First-principles data

[r2SCAN] HfMnPd6 [P4/mmm, no. 123]: ΔEf = -0.64 eV/atom
[r2SCAN] Li2BaNb2O7 [I4/mmm, no. 139]: unit cell dimension a = 4.002 Å, lattice constant c = 17.91 Å, density = 5.198 g cm⁻³, average nearest-neighbor distance = 2.043 Å
[rev-vdW-DF2] AsFCl2 [Cm, no. 8]: unit cell dimension a = 6.016 Å, lattice constant c = 4.228 Å, density = 2.729 g cm⁻³, average nearest-neighbor distance = 2.019 Å, β angle of the conventional unit cell = 132.0 degrees
[HSE06] CrAsSiO [Pmmn, no. 59], 90° spin spiral: theoretical band gap = 0.00 eV
[HSE06] ruthenium tetraphosphide [C2221, no. 20], lattice fixed to that of FeP4: theoretical band gap = 1.33 eV; vs experiment: unstrained RuP4 (r, CdP4 type, P21/c): band gap = 0.38 eV (powder, 300 to 500 K, thermal gap, twice the resistivity activation energy, resistivity vs temperature)
[MACE-MPA-0 (machine-learned potential)] Sn3Bi2Se3Te3 [C2/m, no. 12] (remark: without LO-TO splitting): maximum zone-center phonon frequency (no LO-TO splitting) = 123 1/cm
[r²SCAN+rVV10] CH8N4O4Te [P-1, no. 2], biaxially strained by +2% in the (100) plane, cell otherwise fixed: conduction-band effective mass = 0.97 m₀
[PET-MAD-S 1.6 (machine-learned potential)] In2Cu2BiSb [P-4m2, no. 115], at a pressure of 4 GPa: mean atomic volume = 21.8 Å3/atom
[HISS] CH6BF4N3 [R3m, no. 160]: theoretical lowest direct band-gap energy E_dir = 8.317 eV; vs experiment: optical gap = 6.42 eV (UV transmission cut-off edge)
[r2SCAN] Pt5Cu3 [Cmmm, no. 65]: unit cell dimension a = 7.462 Å, unit-cell parameter b = 7.776 Å, lattice constant c = 3.856 Å, density = 17.30 g cm⁻³, average nearest-neighbor distance = 2.659 Å
[r2SCAN] Ta3Ti5 [R32], on the lattice of Ta3W5: average nearest-neighbor distance = 2.634 Å, first-shell ⟨d⟩ at the Ti site = 2.951 Å
[PET-OMat-S (machine-learned potential)] La12Sn3Al [P4/mmm, no. 123]: B0 = 41 GPa
[r2SCAN] Y4HfRh5 [P4/mmm, no. 123]: unit cell dimension a = 3.337 Å, lattice constant c = 17.40 Å, density = 8.984 g cm⁻³, average nearest-neighbor distance = 2.887 Å, min. Hf–1NN distance = 2.796 Å, maximum first-shell Hf–neighbour separation r_max = 2.796 Å
[HSE06] Co2Ga2Se5 [P-3m1, no. 164], lattice fixed to that of Mn2Ga2Se5: density of states N(E) averaged over approximately EF ± 0.2 eV = 0.131 states/eV per atom, largest single-site spin moment (m_max) = 1.482 Bohr magnetons
[PET-OMat-S (machine-learned potential)] PdGe4 [P3121, no. 152]: ΔEf = -0.06 eV/atom
[LDA] Pu2Co [P-62m, no. 189]: theoretical band gap = 0.00 eV
[HSE06] Ru2Te [P63/mmc]: theoretical band gap = 0.00 eV
[PBEsol] ordered In0.75Al0.25P0.5Sb0.5 [P3m1, no. 156], +1% isotropic strain within the (10-10) plane: strain energy = 1.660 meV atom⁻¹, mean in-plane normal stress in the tension-positive convention = 0.984 GPa
[r2SCAN] SrPb2Te3 [P-3m1, no. 164]: theoretical band gap = 1.57 eV
[HSE06] ordered AgSn0.5Si0.5Te2 [P1, no. 1]: conduction-band effective mass = 0.31 m₀
[PBEsol] TiAu6In [C2/m, no. 12]: ΔEf = -0.25 eV/atom
[PBEsol] Cs2InCrCl6 [Fm-3m, no. 225] (remark: not the ground state): lowest optical-branch frequency at the BZ center (negative for an imaginary mode) = 32.95 1/cm
[PBEsol] ordered InGaSn0.5Ge0.5Se3 [Amm2, no. 38]: mean atomic volume = 23.0 Å3/atom
[MACE-MPA-0 (machine-learned potential)] OsFeNi4 [Pmmm, no. 47]: B0 = 240 GPa
[r2SCAN] AlN [Fm-3m], +0.75% uniaxial strain along [001]: conduction-band effective mass = 0.40 m₀
[rev-vdW-DF2] ScGe2SbTe5 [P3m1, no. 156]: mean atomic volume = 29.1 Å3/atom
[MN15-L] Nb3WSi2C6 [P3m1, no. 156]: density of states N(E) averaged over approximately EF ± 0.4 eV = 0.419 states/eV per atom
[rev-vdW-DF2] AlIn3N3As [Pm, no. 6]: mean atomic volume = 16.9 Å3/atom
[PBEsol] LiLaS2 [R-3m]: ΔEf = -1.85 eV/atom
[r²SCAN+rVV10] C3H5N3O8 [Cmc21, no. 36]: theoretical band gap = 4.05 eV
[HSEsol] C6H8FNSe2 [P41, no. 76]: theoretical band gap = 3.83 eV
[r2SCAN] rhombohedral perovskite LaCuO3: power reflection coefficient at 589 nm = 43.45 %, 589 nm refractive index = 1.219, optical constant k at λ = 589 nm = 1.923, 193 nm refractive index = 1.964, optical constant k at λ = 193 nm = 1.051